{"compound": "tetragonal CNNi8", "space_group": "P4/mmm", "system": "ferromagnetic", "method": "DFT (LDA)", "net magnetization [μB/atom]": 0.2}
{"compound": "trigonal GdO3Y", "space_group": "P3m1", "method": "DFT (LDA)", "net magnetization [μB/atom]": 1.4}
{"compound": "tetragonal chromium vanadate (CrVO4)", "space_group": "P-42_1m", "system": "under biaxial strain of -2.4% in the (100) plane", "method": "PBEsol+U", "net magnetization [μB/atom]": 0.5}
{"compound": "hexagonal CrGe3La", "space_group": "P6_3/mmc", "method": "DFT (PBEsol)", "net magnetization [μB/atom]": 0.2, "lab value": "saturation moment per atom 0.25 μB (hexagonal)"}